Calculated properties

Q: What does HSE06 give for substitutional Ca on the Hg site (Ca_Hg) in HgTe [P3_221] (x_Ca = 8.33%)?
A: The calculated largest eigenvalue gap in the neighborhood of the Fermi level is 1.218 eV and the calculated electronic gap between occupied and empty levels is 1.218 eV.
Experiment gives undoped HgTe (F-43m) a band gap of 0 eV (a semimetal, at an unstated temperature).

Q: What does LDA give for a neutral interstitial O atom (O_i) in Ge8S3Se5 [P1] (32-site supercell)?
A: The calculated largest eigenvalue gap in the neighborhood of the Fermi level is 1.061 eV and the calculated electronic gap between occupied and empty levels is 1.061 eV.